First-principles data

* Ta2Se in P4/nmm: r²SCAN+rVV10 ω_max 217 cm^-1, ⟨ωph⟩ 145 cm^-1, θD (from mean phonon frequency) 279 K, largest phonon band gap 0 cm^-1, zero-point energy 27.0 meV per atom, specific heat at constant volume at 298 K 0.162 J/(g K) [experiment: Debye temperature 271 K (layered tetragonal, tP6, ceramic, calorimetric, heat capacity)]
* MnPd7 in Fm-3m: DFT (r2SCAN) ω_max 230 cm^-1, ⟨ωph⟩ 145 cm^-1, θD (from mean phonon frequency) 278 K, largest phonon band gap 0 cm^-1, zero-point energy 27.0 meV per atom, specific heat at constant volume at 298 K 0.239 J/(g K)
* HfP2Se6 in R3: r²SCAN+rVV10 ω_max 504 cm^-1, ⟨ωph⟩ 191 cm^-1, θD (from mean phonon frequency) 366 K, largest phonon band gap 122 cm^-1, zero-point energy 35.4 meV per atom, specific heat at constant volume at 298 K 0.285 J/(g K)
* C3H4CuN3S in P21/c: r²SCAN+rVV10 ω_max 3259 cm^-1, ⟨ωph⟩ 986 cm^-1, θD (from mean phonon frequency) 1891 K, largest phonon band gap 1480 cm^-1, zero-point energy 183.3 meV per atom, specific heat at constant volume at 298 K 0.755 J/(g K)
* LiCoC4O4 in P-43m: DFT (r2SCAN) ω_max 2064 cm^-1, ⟨ωph⟩ 537 cm^-1, θD (from mean phonon frequency) 1031 K, largest phonon band gap 1257 cm^-1, zero-point energy 99.9 meV per atom, specific heat at constant volume at 298 K 0.952 J/(g K)
* barium aluminum tantalate in R-3m: DFT (r2SCAN) ω_max 815 cm^-1, ⟨ωph⟩ 334 cm^-1, θD (from mean phonon frequency) 641 K, largest phonon band gap 38 cm^-1, zero-point energy 62.2 meV per atom, specific heat at constant volume at 298 K 0.338 J/(g K)
* Cs2Ag2ThSe4 in C2/m: r²SCAN+rVV10 ω_max 196 cm^-1, highest longitudinal-optic mode frequency at the Brillouin zone centre 196 cm^-1, ⟨ωph⟩ 99 cm^-1, θD (from mean phonon frequency) 191 K, largest phonon band gap 21 cm^-1, zero-point energy 18.5 meV per atom
* PdZrF6 in P-31c: DFT (r2SCAN) ω_max 624 cm^-1, ⟨ωph⟩ 260 cm^-1, θD (from mean phonon frequency) 499 K, largest phonon band gap 128 cm^-1, zero-point energy 48.4 meV per atom, specific heat at constant volume at 298 K 0.546 J/(g K)
* NaScGe2O6 pyroxene: DFT (r2SCAN) ω_max 936 cm^-1, highest longitudinal-optic mode frequency at the Brillouin zone centre 936 cm^-1, ⟨ωph⟩ 384 cm^-1, θD (from mean phonon frequency) 737 K, largest phonon band gap 177 cm^-1, zero-point energy 71.5 meV per atom
* (H3O)2ZrF6 in C2/c: r²SCAN+rVV10 ω_max 3130 cm^-1, highest longitudinal-optic mode frequency at the Brillouin zone centre 3122 cm^-1, ⟨ωph⟩ 855 cm^-1, θD (from mean phonon frequency) 1640 K, largest phonon band gap 1050 cm^-1, zero-point energy 159.0 meV per atom
* Sr2ZnAsP in Cmc21: r²SCAN+rVV10 ω_max 279 cm^-1, highest longitudinal-optic mode frequency at the Brillouin zone centre 278 cm^-1, ⟨ωph⟩ 147 cm^-1, θD (from mean phonon frequency) 282 K, largest phonon band gap 0 cm^-1, zero-point energy 27.3 meV per atom
* Rb2NaCrF6 in Fm-3m: r²SCAN+U ω_max 580 cm^-1, highest longitudinal-optic mode frequency at the Brillouin zone centre 578 cm^-1, ⟨ωph⟩ 238 cm^-1, θD (from mean phonon frequency) 458 K, largest phonon band gap 110 cm^-1, zero-point energy 44.4 meV per atom
* h-boron nitride in P63/mmc: r²SCAN+rVV10 ω_max 1623 cm^-1, highest longitudinal-optic mode frequency at the Brillouin zone centre 1623 cm^-1, ⟨ωph⟩ 840 cm^-1, θD (from mean phonon frequency) 1612 K, largest phonon band gap 20 cm^-1, zero-point energy 156.3 meV per atom [experiment: Debye temperature 598 K (hexagonal (h-BN)); BN (cubic, zinc blende, F-43m): zone-centre LO phonon 1305 cm⁻¹ (298 K, Raman scattering)]
* AgCd2GaSe2S2 in Cm: r²SCAN+rVV10 ω_max 371 cm^-1, highest longitudinal-optic mode frequency at the Brillouin zone centre 369 cm^-1, ⟨ωph⟩ 153 cm^-1, θD (from mean phonon frequency) 293 K, largest phonon band gap 45 cm^-1, zero-point energy 28.4 meV per atom
* Cu3(PO4)F3 in R3: DFT (r2SCAN) ω_max 1058 cm^-1, highest longitudinal-optic mode frequency at the Brillouin zone centre 1058 cm^-1, ⟨ωph⟩ 374 cm^-1, θD (from mean phonon frequency) 717 K, largest phonon band gap 209 cm^-1, zero-point energy 69.5 meV per atom
* IrIn3 in Pnma: DFT (r2SCAN) ω_max 200 cm^-1, ⟨ωph⟩ 112 cm^-1, θD (from mean phonon frequency) 214 K, largest phonon band gap 0 cm^-1, zero-point energy 20.8 meV per atom, specific heat at constant volume at 298 K 0.181 J/(g K)